| formula | symmetry | case | experiment | functional | atomic volume [Å^3/atom] |
|---|---|---|---|---|---|
| AgLiS | No. 63 | +2% equibiaxial strain in (010) | - | PET-OMAD-S (machine-learned potential) | 18.4 |
| SnBeSe2 | No. 166 | - | - | DFT-PBEsol | 19.9 |
| anatase-type zirconium dioxide | - | - | ZrO2 (P21/c): volume 11.88 Å³/atom (diffraction) | rigid-ion Morse (force field) | 14.2 |
| Ru9Pt | No. 187 | at a pressure of 3 GPa | - | GFN1-xTB (tight binding) | 14.3 |
| beta-tin silicon | - | - | Si (Fd-3m): volume 20.02 Å³/atom (diffraction) | revTPSS | 14.8 |
| Sc3GaAlN5 | No. 107 | +0.75% equibiaxial strain in (001) | - | DFT-PBEsol | 10.5 |
| LiTaS3 | No. 161 | - | - | PET-OMAD-S+D3(BJ) (machine-learned potential) | 17.8 |
| Zr4Co7Ge6 | No. 229 | - | - | DFT (r2SCAN) | 14.1 |
| cubic Ag2O | Pn-3m | -1.6% biaxial strain in the (110) plane | unstrained Ag2O (Pn-3m): volume 17.98 Å³/atom (diffraction) | MACE-MPA-0+D3(BJ) (machine-learned potential) | 18.0 |
| KCo2Zn9 | No. 191 | - | - | MACE-MPA-0 (machine-learned potential) | 18.1 |
| Co-åkermanite (Ca2CoSi2O7) | - | ferromagnetic configuration | Ca2CoSi2O7 (P-421m): volume 12.80 Å³/atom (diffraction) | DFT-PBE | 13.1 |
| silica | No. 154 | at a pressure of 9 GPa | SiO2 (P3221) at ambient pressure: volume 12.58 Å³/atom (298 K, diffraction) | PET-OMAD-S (machine-learned potential) | 10.8 |
| GeSi3 | P-4m2 | - | - | GFN1-xTB (tight binding) | 22.6 |
| Au10InBi | C2 | -0.5% biaxial strain in the (100) plane | - | PET-OMat-S (machine-learned potential) | 19.2 |
| Sc2YN3 | No. 164 | - | - | PW91 | 12.6 |
| PbRuO3 | No. 221 | - | - | DFT-PBEsol | 12.1 |